DFT results

## Ba2OSe in R-3m
r²SCAN+rVV10 results
atomic volume: 27.6 A^3/atom

## BaLi2SiSe4 in Ama2
HSEsol results
atomic volume: 25.1 A^3/atom

## FeMn3Ba2As4 in Pmma
r2SCAN results
atomic volume: 22.9 A^3/atom

## S2Br3O3Cl in P-1
PBE+D3 results
atomic volume: 25.3 A^3/atom

## SnYbLi in P6_3/mmc
r2SCAN results
atomic volume: 23.7 A^3/atom

## MnCoGa4 in P42/mmc
r2SCAN results
atomic volume: 15.4 A^3/atom

## U2CeO6 in P-3m1
r²SCAN+U results
atomic volume: 13.6 A^3/atom

## TaTeI3 in C2/m
r²SCAN+D4 results
atomic volume: 36.0 A^3/atom

## Cr3N2 in I4/mmm
r2SCAN results
atomic volume: 10.0 A^3/atom

## PbGe2I6 in R-3m
r²SCAN+rVV10 results
atomic volume: 37.6 A^3/atom

## BiRbF6 in R-3
PBE results
atomic volume: 19.2 A^3/atom
experiment: volume 16.93 Å³/atom (diffraction)

## K7Cu2F11 in Amm2
r2SCAN results
atomic volume: 16.8 A^3/atom